Simulation summary

Si4C [C2], N substituting for C, 1 in 8; r²SCAN; unit-cell parameter a 10.98 Å; unit cell dimension b 4.978 Å; lattice constant c 7.835 Å; mean distance between the dopant and its 4 nearest neighbours 1.960 Å; lattice volume change on a per-atom basis -0.515 %
Y5Ir3 [P63/mcm], Ir-site Ni, substituted fraction x = 1/12; r²SCAN; unit-cell parameter a 8.297 Å; lattice constant c 6.255 Å; mean distance between the dopant and its 11 nearest neighbours 3.147 Å; lattice volume change on a per-atom basis -0.148 %
ZrNi4Ag [F-43m]; r²SCAN; unit-cell parameter a 6.777 Å
PtAg4 [I4/m]; r²SCAN; unit-cell parameter a 6.393 Å; lattice constant c 4.104 Å; density 12.41 g/cc; average nearest-neighbour interatomic distance 2.849 Å; mean bond length at the Ag site for 12-fold coordination 2.875 Å
RuCo6Cu5 [Pm]; r²SCAN; unit-cell parameter a 4.397 Å; unit cell dimension b 2.503 Å; lattice constant c 12.43 Å
Heusler TmAg2In; PBEsol; unit-cell parameter a 6.893 Å; density 10.13 g/cc; average nearest-neighbour interatomic distance 2.985 Å; minimum interatomic distance 2.985 Å; vs lab value: a = 6.867 Å (diffraction)
Y8Sb3PTe4 [R-3m], Sb-site Pb, substituted fraction x = 1/6; r²SCAN; unit-cell parameter a 8.660 Å; lattice constant c 21.38 Å; mean distance between the dopant and its 6 nearest neighbours 3.023 Å; lattice volume change on a per-atom basis 0.345 %
AuCu I, Au-site Hg, substituted fraction x = 1/16; r²SCAN; unit-cell parameter a 2.913 Å; lattice constant c 3.453 Å; mean distance between the dopant and its 12 nearest neighbours 2.792 Å; lattice volume change on a per-atom basis 0.688 %
SrCuO2 [Cmcm], Zr substituting for Cu, 1 in 8; r²SCAN; unit-cell parameter a 3.580 Å; unit cell dimension b 16.32 Å; lattice constant c 4.002 Å; mean distance between the dopant and its 4 nearest neighbours 2.046 Å; lattice volume change on a per-atom basis 2.165 %
Ta3W3B4 [Cm], B-site N (site 1 of 3), substituted fraction x = 1/12; r²SCAN; unit-cell parameter a 8.621 Å; unit cell dimension b 8.576 Å; lattice constant c 3.243 Å; d_avg (doped site to nearest atom) 2.074 Å; lattice volume change on a per-atom basis 0.104 %
MoCo4Pt [F-43m], Mo-site Fe, substituted fraction x = 1/4; PBEsol; unit-cell parameter a 6.549 Å; mean distance between the dopant and its 16 nearest neighbours 2.745 Å; lattice volume change on a per-atom basis 1.148 %
HfTi7Al2N6 [P3m1], C substituting for N (site 2 of 6), 16.7% C; r²SCAN; unit-cell parameter a 3.019 Å; lattice constant c 23.66 Å; mean distance between the dopant and its 6 nearest neighbours 2.110 Å; lattice volume change on a per-atom basis 1.010 %
Ga6AsSb5 [C2], Ga-site Zn (next to 4 Sb), substituted fraction x = 1/24; PBEsol; unit-cell parameter a 6.030 Å; unit cell dimension b 18.07 Å; lattice constant c 6.027 Å; mean distance between the dopant and its 4 nearest neighbours 2.587 Å; lattice volume change on a per-atom basis -0.717 %
Hf3Sn2S3Se7 [P3m1], S-site As (site 2 of 3), substituted fraction x = 1/9; r2SCAN+D3(BJ); unit-cell parameter a 3.747 Å; lattice constant c 30.47 Å; mean distance between the dopant and its 3 nearest neighbours 2.646 Å; lattice volume change on a per-atom basis -0.508 %
B11 TiAg [P4/nmm], Pb substituting for Ti, 1 in 16; r²SCAN; unit-cell parameter a 2.906 Å; lattice constant c 8.215 Å; mean distance between the dopant and its 12 nearest neighbours 2.930 Å; lattice volume change on a per-atom basis 1.207 %
Sr2Cu3NiAs4 [P-4m2]; r²SCAN; unit-cell parameter a 4.290 Å; lattice constant c 9.923 Å